First-principles data

We ran DFT (PBEsol) on the (001) surface of ruthenium oxide (P4<sub>2</sub>/mnm, no. 136) (4.6 Å thin film) and found that its density of states within about 0.2 eV of the Fermi level is 0.693 states/eV per atom.
When a substitutional Nb impurity at the Sn site (Nb<sub>Sn</sub>) in Sn<sub>2</sub>GeSe<sub>6</sub> (P-3m1, no. 164) (on 1 of 8 sublattice sites) is calculated with PET-OMat-S (machine-learned potential) (remark: doubtful: it includes the strain energy of another functional's geometry), the substitution energy is -1.05 eV.
When HfTa<sub>2</sub>Si<sub>6</sub> (C222, no. 21) is calculated with DFT (PBEsol), the formation energy is -0.59 eV per atom.
We ran DFT (PBE) on La substituting for Sr in SrHfC3N6 (R3) (1 in 4) and found that its net spin moment of the cell is 1 μB and its largest spin moment on one atom is 0.155 μB.
When alpha-MnTe (P63/mmc) is calculated with DFT (PBE) (remark: not the ground state), the magnetic moment is 2.04 μB per atom.
We ran DFT (PBE) on a neutral O interstitial (O<sub>i</sub>) in PdHf<sub>2</sub> (Fm-3m, no. 225) (24-atom cell, Hf-rich growth conditions) and found that its formation energy is -3.02 eV.
We ran DFT (PBEsol) on a (001) slab of Hf<sub>3</sub>C<sub>2</sub>N (approximately 14 Å thick) and found that its lattice constant a is 3.230 Å, its mean distance to the nearest neighbour is 2.217 Å and its height between the outermost atoms is 11.35 Å.
We ran DFT (PBEsol) on the (110) surface of Fe<sub>2</sub>Ni (Cmme, no. 67) (3.5 Å thin film) (remark: doubtful: the cell's symmetry or starting geometry may have kept it from a lower structure) and found that its work function is 4.44 eV.
We ran PW91 on the (11-20) surface of CSi<sub>3</sub> (P3m1, no. 156) (5.1 Å thin film) and found that its density of states within about 0.2 eV of the Fermi level is 0.477 states/eV per atom.
We ran DFT (PBEsol) on a neutral C vacancy (V<sub>C</sub>) (site 1 of 2) in Hf<sub>7</sub>ZrC<sub>4</sub>N<sub>4</sub> (Fmm2, no. 42) (simulation box of 32 atoms) and found that its density of states within about 0.4 eV of the Fermi level is 0.251 states/eV per atom.
When Si substituting for Sb (5-fold site) in orthorhombic Sb2Se3 (Pnma) (6.25% Si) is calculated with rev-vdW-DF2, the lattice constant a is 11.89 Å, the lattice constant b is 3.995 Å, the lattice constant c is 11.44 Å, the mean distance from the doped site to its 5 nearest neighbours is 2.657 Å and the change in volume per atom is -0.762 %.
We ran GLLB-SC on ordered Sn<sub>0.0625</sub>Ge<sub>0.0625</sub>Si<sub>0.875</sub> (Cm, no. 8) (remark: doubtful) and found that its electron effective mass is 0.27 electron masses.
When InGaSc<sub>2</sub>O<sub>6</sub> (Cm, no. 8) is calculated with DFT (PBE), the volume is 12.2 Å³ per atom.
We ran DFT (PBEsol) on the (11-20) surface of ordered Cd<sub>0.25</sub>Zn<sub>0.75</sub>O (P3m1, no. 156) (8.2 Å thin film) and found that its surface energy is 0.85 J/m².
When the (010) surface of FeNiB (Ima2) (7.5 Å film) is calculated with PET-OMat-S (machine-learned potential), the surface energy is 2.86 J/m².
We ran DFT-LDA on the (001) surface of ordered Zr<sub>0.5</sub>Ti<sub>0.5</sub>O<sub>2</sub> (P2/c, no. 13) (5.1 Å thin film) (remark: doubtful: it includes the strain energy of another functional's geometry) and found that its surface energy is 1.38 J/m².
When V3MoO6 (R3) is calculated with DFT (r2SCAN) (remark: doubtful), the magnetic moment is 0.30 μB per atom.
We ran DFT (r2SCAN) on a neutral Al vacancy (V<sub>Al</sub>) (site 1 of 2) in Al<sub>2</sub>TaNbO<sub>8</sub> (Cm, no. 8) (simulation box of 36 atoms) and found that its net spin moment of the cell is 3 μB and its largest spin moment on one atom is 0.666 μB.
We ran PET-OMat-S (machine-learned potential) on a substitutional Ta impurity at the Zr site (Ta<sub>Zr</sub>) in ZrMo<sub>2</sub> Laves phase (on 1 of 8 sublattice sites) and found that its substitution energy is 0.44 eV.
When a sheet of MoPBr (R3m) (4 layers) is calculated with DFT (r2SCAN), the density of states within about 0.2 eV of the Fermi level is 0.346 states/eV per atom.
When a substitutional Hf impurity at the Zr site (Hf<sub>Zr</sub>) in C14 ZrOs<sub>2</sub> (on 1 of 12 sublattice sites) is calculated with DFT (PBEsol), the substitution energy is 0.01 eV.
We ran MACE-MPA-0 (machine-learned potential) on vacancy-ordered double perovskite Cs2PtCl6 (Fm-3m) and found that its volume is 34.0 Å³ per atom. In the lab, it shows a volume of 29.35 Å³/atom (diffraction).
When a neutral C interstitial in TaC (P63mc) (36-atom cell) is calculated with DFT (PBEsol), the density of states within about 0.4 eV of the Fermi level is 0.378 states/eV per atom.
We ran DFT (PBEsol) on Ge<sub>4</sub>Si<sub>3</sub>C (Cm, no. 8) and found that its shortest distance between two atoms is 1.949 Å.
When the (100) surface of In<sub>2</sub>GaP<sub>3</sub> (I-4m2, no. 119) (6.1 Å thin film) is calculated with HSE06@PBE, the electron affinity is 4.43 eV.
When a substitutional Sb impurity at the Si site (Sb<sub>Si</sub>) (next to 2 Mo, 6 Si, 3 Ti and 1 W) in Ti<sub>2</sub>WMoSi<sub>4</sub> (Pmm2, no. 25) (25% Sb doping) is calculated with DFT (PBE), the density of states within about 0.4 eV of the Fermi level is 0.604 states/eV per atom.
When Al<sub>3</sub>N<sub>2</sub>P (P3m1, no. 156) is calculated with DFT (r2SCAN) (remark: doubtful: it includes the strain energy of another functional's geometry), the formation energy is -1.02 eV per atom.
We ran vdW-DF-C09 on SbVN<sub>2</sub>Cl<sub>2</sub> (R3m, no. 160) (remark: doubtful: it includes the strain energy of another functional's geometry) and found that its formation energy is -0.67 eV per atom.
We ran DFT (r2SCAN) on a substitutional Mo impurity at the Hf site (Mo<sub>Hf</sub>) in TiHfCN (R3m, no. 160) (on 1 of 7 sublattice sites) and found that its substitution energy is 2.36 eV.
We ran MACE-MPA-0 (machine-learned potential) on GaB<sub>3</sub>SbP<sub>3</sub> (R3m, no. 160) and found that its shear modulus (Hill average) is 41.45 GPa, its Young's modulus (Hill average) is 110.4 GPa, its highest zone-centre vibration of the computed cell is 507.7 cm⁻¹, its energy of mixing from GaB3P4 and GaB3Sb4 in the P-43m structure is 74.97 meV/atom, its Poisson's ratio (Hill average) is 0.331 and its Vickers hardness (empirical estimate) is 6.259 GPa.
We ran PET-OMAD-S (machine-learned potential) on Ga<sub>3</sub>AsSb<sub>2</sub> (P3m1, no. 156) and found that its volume is 26.6 Å³ per atom.
When the (10-11) surface of In (R-3m) (8.6 Å film) is calculated with r²SCAN+D3(BJ) (remark: doubtful), the density of states within about 0.2 eV of the Fermi level is 0.476 states/eV per atom.